## HfTa2Fe3 (P4/mmm), on the lattice of NbTa2Fe3
TPSS results
calculated VBM–CBM gap: 0.00 eV

## CaGeCl4 (C2/m)
r²SCAN+rVV10 results
calculated VBM–CBM gap: 3.19 eV

## Ba2MnNiAs2N (P1), spins parallel
optB86b-vdW results
calculated VBM–CBM gap: 0.00 eV

## monoclinic Sn2SeSO10 (No. 5), pressurized to 3 GPa
PBEsol+D3 results
calculated VBM–CBM gap: 2.63 eV

## trigonal ordered MgS0.5Se0.25Te0.25 (No. 156)
PBEsol results
calculated VBM–CBM gap: 1.34 eV

## orthorhombic YInTi2O7 (No. 74)
evGW0@r²SCAN results
calculated VBM–CBM gap: 2.80 eV

## VIr (Pm-3m)
r2SCAN results
calculated VBM–CBM gap: 0.00 eV

## MgIn2SiN4 (I-42m)
HSE06 results
calculated VBM–CBM gap: 2.51 eV

## orthorhombic Cu2CdSiS4 (No. 31), pressurized to 2.5 GPa
PBEsol results
calculated VBM–CBM gap: 1.20 eV
measured: Cu2CdSiS4 (Pmn21) at ambient pressure: band gap = 2.52 eV (powder, UV/Vis/NIR diffuse reflectance)

## monoclinic sulphur (No. 12)
GAM results
calculated VBM–CBM gap: 0.84 eV
measured: S (Fddd): band gap = 2.65 eV (direct)

## Hf4Zn2In5 (P2/m)
HISS results
calculated VBM–CBM gap: 0.00 eV

## Y2CN2O2 (P63/mmc)
GW (G₀W₀@HSE06) results
calculated VBM–CBM gap: 5.84 eV

## tetragonal Ta2Co2AlBi (No. 122)
HSE06 results
calculated VBM–CBM gap: 1.39 eV

## Ag2GeSTe2 (Cmc21)
LAK results
calculated VBM–CBM gap: 0.30 eV

## triclinic C18H14O2Se2 (No. 2), pressurized to 4 GPa
r²SCAN+D3(BJ) results
calculated VBM–CBM gap: 0.46 eV

## Sc6WO12 (R-3)
HSE06 results
calculated VBM–CBM gap: 4.60 eV

## orthorhombic Co2Pt2NiAl5 (No. 38)
HSE06 results
calculated VBM–CBM gap: 0.00 eV

## orthorhombic ordered Zr0.5Ti0.5O2 (No. 47), uniaxial strain ∥ [010]: -2.4%
LDA results
calculated VBM–CBM gap: 1.78 eV
measured: unstrained Zr0.5Ti0.5O2 (alloy, Pbcn): band gap = 3.65 eV (diffuse reflectance at room temperature)

## orthorhombic Cu2MoSe4 (No. 39)
HSE06 results
calculated VBM–CBM gap: 0.00 eV

## rhombohedral C4Cl3CoO4Si (No. 146)
HSE06+D3 results
calculated VBM–CBM gap: 5.43 eV

## trigonal SnPt2S3Se3 (No. 156), -1.6% (0001) biaxial strain
DD-RSH-CAM+SOC results
calculated VBM–CBM gap: 1.10 eV

## cubic Ba2HfNbO6 (No. 225), +3% (111) biaxial strain
PBEsol results
calculated VBM–CBM gap: 0.00 eV

## tetragonal ZrNbW4Cr2N4 (No. 107)
LDA results
calculated VBM–CBM gap: 0.00 eV

## Tl2YBiS4 (P2/m), P2/m order with 46% unlike pairs
r2SCAN results
calculated VBM–CBM gap: 0.98 eV

## orthorhombic NaB6C (No. 38), +2% (001) biaxial strain
HSE06 results
calculated VBM–CBM gap: 2.32 eV

## orthorhombic ordered Mg0.5Zn0.5LaGe (No. 71)
r2SCAN results
calculated VBM–CBM gap: 0.00 eV

## MnNi6Ga (P4/mmm), -1.6% uniaxial strain along [001]
WC results
calculated VBM–CBM gap: 0.00 eV

## orthorhombic copper indium ditelluride (No. 31), -3% (001) biaxial strain
HISS results
calculated VBM–CBM gap: 0.68 eV
measured: unstrained CuInTe2 (I-42d): band gap = 0.95 eV

## L12 Fe3Ge, uniaxial strain ∥ [001]: -1%
PBEsol results
calculated VBM–CBM gap: 0.00 eV

## BiAsOS2 (P4/nmm)
LDA (VWN) results
calculated VBM–CBM gap: 0.54 eV

## monoclinic Al2Se3S2 (No. 8), uniaxial strain ∥ [010]: +1%
r2SCAN results
calculated VBM–CBM gap: 2.06 eV

## FeB-type zirconium monogermanide, pressurized to 4 GPa
LDA results
calculated VBM–CBM gap: 0.00 eV
measured: ZrGe (Pnma) at ambient pressure: band gap = 0 eV (metallic, no gap)